Computed values

Ce2SbS5Br (space group #14) by hybrid DFT (HSE06) => theoretical direct band gap 2.70 eV
Ca6Pd2In (space group #71) by DFT (r2SCAN) => n(Pd 4d) per atom summed over filled states 9.7, band center ε_4d − EF of occupied Pd states -2.97 eV, n(In 5s) per atom summed over filled states 1.7, band center ε_5s − EF of occupied In states -5.18 eV, n(In 5p) per atom summed over filled states 3.5, band center ε_5p − EF of occupied In states -1.23 eV
ScCoPdIn (space group F-43m) by DFT (r2SCAN) => λ at the reflectance dip 620 nm, reflectance at the dip 47 %
KAg2F4 (space group C2/c) by DFT (r2SCAN) => closest Ag–F contact distance 2.08 Å, closest K–F contact distance 2.73 Å
Ag2CrO4 (space group Fd-3m) by DFT (r2SCAN) => n(Ag 4d) per atom summed over filled states 9.8, barycentre of the filled part of the Ag 4d band referenced to the valence band edge Ev -2.06 eV, n(Cr 3d) per atom summed over filled states 3.9, barycentre of the filled part of the Cr 3d band referenced to the valence band edge Ev -4.58 eV, n(O 2p) per atom summed over filled states 4.8, barycentre of the filled part of the O 2p band referenced to the valence band edge Ev -3.58 eV
Ag2PbPdBr8 (space group #10) by r2SCAN+rVV10 => real dielectric function ε1(633 nm) 0.55, optical dielectric constant (imaginary part, 633 nm) 5.3
Ca3In2Bi4 (space group #58) by r2SCAN+rVV10 => atomic volume 32.3 Å³ per atom
Y3Mg7Pt4 (space group C2/m) by DFT (r2SCAN) => ωp 3.77 eV, Fermi velocity vF (rms) 4.57 ×10⁵ m/s, interconnect figure of merit ρλ 17.3 ×10⁻¹⁶ Ω m², smallest principal plasma frequency 2.96 eV, largest intraband plasma frequency 4.79 eV, resistivity × MFP along the best axis 11.0 ×10⁻¹⁶ Ω m²
Sr2Pt3SnGe4 (space group #115) by DFT (r2SCAN) => density of states at the Fermi energy 0.37 per eV per atom
Ca3Ta3NbN8 (space group R-3m) by DFT (r2SCAN) => free-carrier plasma energy without interband screening 3.65 eV, minimum unscreened plasma energy over polarizations 2.98 eV, lowest volume plasmon energy Ep 1.43 eV, optical transparency window width ΔE above the plasmon 0.35 eV, total solar absorptance of an opaque surface 61 %, visible light transmission (VLT) through a 10 nm film 65 %
Fe3Ni2Ir4 (space group #12) by DFT (r2SCAN) => closest Fe–Ni contact distance 2.52 Å, closest Fe–Ir contact distance 2.58 Å
NiTiO3 (space group P1) by r2SCAN+U => atomic volume 10.1 Å³ per atom [observed: NiTiO3 (R-3): volume = 10.08 Å³/atom (diffraction)]
inverse perovskite LiBaF3 by DFT (r2SCAN) => n(Ba 5p) per atom summed over filled states 5.9, barycentre of the filled part of the Ba 5p band referenced to the valence band edge Ev -8.58 eV, n(F 2p) per atom summed over filled states 5.8, barycentre of the filled part of the F 2p band referenced to the valence band edge Ev -1.02 eV
UIrB3 (space group #194) by DFT (r2SCAN) => U-site μ_spin magnitude (incl. SOC) 1.11 μ_B, total spin moment M_spin with spin–orbit coupling (SOC) 1.34 μB per formula unit
Rb2CaCuF6 (space group #123) by r2SCAN shifted to the HSE06 gap => refractive index in the long-wavelength limit 1.45, ε∞ 2.10, real refractive index (589 nm) 1.46, optical anisotropy Δn in the long-wavelength limit 0.021, birefringence (λ = 589 nm) 0.023, constringence 100
Sc3Ag2Ga (space group #123) by DFT (r2SCAN) => Sc 3d PDOS at EF (states/eV/Sc atom) 0.85, Ag 4d PDOS at EF (states/eV/Ag atom) 0.062, Ga 4s PDOS at EF (states/eV/Ga atom) 0.027, Ga 4p PDOS at EF (states/eV/Ga atom) 0.22
ZnInSb2 (space group #122) by r2SCAN+rVV10 => real dielectric function ε1(633 nm) 3.7, optical dielectric constant (imaginary part, 633 nm) 2.4
Mg4CuGa5 (space group #79) by DFT (r2SCAN) => real dielectric function ε1(633 nm) -7.5, optical dielectric constant (imaginary part, 633 nm) 40
IrPtGe6S2 (space group #2) by DFT (r2SCAN) => Ir 5d PDOS at EF (states/eV/Ir atom) 0.20, Pt 5d PDOS at EF (states/eV/Pt atom) 0.084, Ge 4s PDOS at EF (states/eV/Ge atom) 0.030, Ge 4p PDOS at EF (states/eV/Ge atom) 0.34, S 3p PDOS at EF (states/eV/S atom) 0.21
Fr2Al2Sb2O7 (space group #164) by DFT (r2SCAN) => distance to the convex hull 0.0 meV per atom, crystallographic density Dx 5.34 g/cm³, formation energy with SOC -2.285 eV per atom
Mn3Cr3Te2O16 (space group #1) by r2SCAN+U => electron effective mass at 5° from [10−1] 1.4 m_e, electron effective mass at 31° from [1−10] 1.7 m_e, effective electron mass along a direction 23° from [010] 10 m_e
Ba4Rh (space group #65) by r2SCAN+rVV10 => enthalpy of formation -0.17 eV per atom
Hf3Ti3In2 (space group Immm) by DFT (r2SCAN) => Hf 5d PDOS at EF (states/eV/Hf atom) 0.72, Ti 3d PDOS at EF (states/eV/Ti atom) 0.97, In 5s PDOS at EF (states/eV/In atom) 0.029, In 5p PDOS at EF (states/eV/In atom) 0.24
ScRhAu2 (space group P4/mmm) by DFT (r2SCAN) => absorption cross section per particle volume (C_abs/V) for a small sphere immersed in water, 400 to 700 nm 9.0 μm²/μm³, absorption cross section per particle volume (C_abs/V) for a small sphere immersed in water, 700 to 1350 nm 1.7 μm²/μm³